B2 Cr5 in Pmmn
functional: r2SCAN meta-GGA
largest atomic moment: 2.38 μB
magnetisation: 0.00 T
size of the spin polarisation at Fermi level: 0.00 %
lead of parallel spins over the best other order: -167 meV per magnetic atom

beryllium bromide (BeBr2) in Pmc2_1
functional: rev-vdW-DF2
volume: 24 Å³/atom
lab value: BeBr2 (Ibam): volume = 26.77 Å³/atom (diffraction)